With DFT-PBEsol, we obtain for Bi$_2$ScAlO$_6$ (R3m) (periodic 1/1 multilayer) an E$_{form}$ of -2.31 eV per atom.

With DFT-PBE, we obtain for WMoSe$_2$S$_2$ (P$\bar{6}$m2) (periodic 4/4 multilayer) a calculated energy gap of 0.43 eV. In the lab, WMoSe2S2 (alloy, P63/mmc) shows an optical gap of 1.74 eV (nanostructure, UV-Vis absorbance).